Simulation summary

## strontium gallium sulfide Sr2Ga2S5 (Pbca)
r2SCAN results
bulk modulus: 44 GPa

## nickel platinum silicide NiPtSi (P4/nmm)
r2SCAN results
bulk modulus: 231 GPa

## K2Zr(BO3)2 (R-3m)
r2SCAN results
bulk modulus: 78 GPa

## Y4Pt2Zn (R-3m)
r2SCAN results
bulk modulus: 84 GPa

## Ba2Zn4Ge3Bi (P-4m2)
r2SCAN results
bulk modulus: 56 GPa

## intermetallic CaMn2Bi2 (P-3m1)
r2SCAN+rVV10 results
bulk modulus: 44 GPa
measured: bulk modulus = 38.6 GPa (trigonal La2O3-type, single crystal, 296 K, single-crystal XRD compression curve)

## intermetallic SrPdPt2Ga4 (R-3m)
r2SCAN results
bulk modulus: 85 GPa

## Ca2InGa (P4/mmm)
r2SCAN results
bulk modulus: 40 GPa

## Rh3IrSn4 (Pm)
r2SCAN results
bulk modulus: 134 GPa

## Hf4N3 (C2/m)
r2SCAN results
bulk modulus: 232 GPa

## vanadium chromium arsenide VCrAs2 (Pmc21)
r2SCAN results
bulk modulus: 95 GPa

## intermetallic CoNi15 (P4/mmm)
r2SCAN results
bulk modulus: 217 GPa